Simulation summary

Within PET-OMat-S (machine-learned potential), WIrO4 (P21/c) is found to have a volume of 11.6 Å^3/atom. 2H-WSSe (P63mc) was studied in r2SCAN+rVV10, where its volume equals 19.3 Å^3/atom. LiMg2 (R32) was studied in PET-MAD-S 1.6 (machine-learned potential), where its volume equals 21.5 Å^3/atom. titanium dioxide-B was studied in MACE-MPA-0+D3(BJ) (machine-learned potential), where its volume equals 12.1 Å^3/atom. Experiment gives TiO2 (P42/mnm) a volume of 10.41 Å³/atom (diffraction).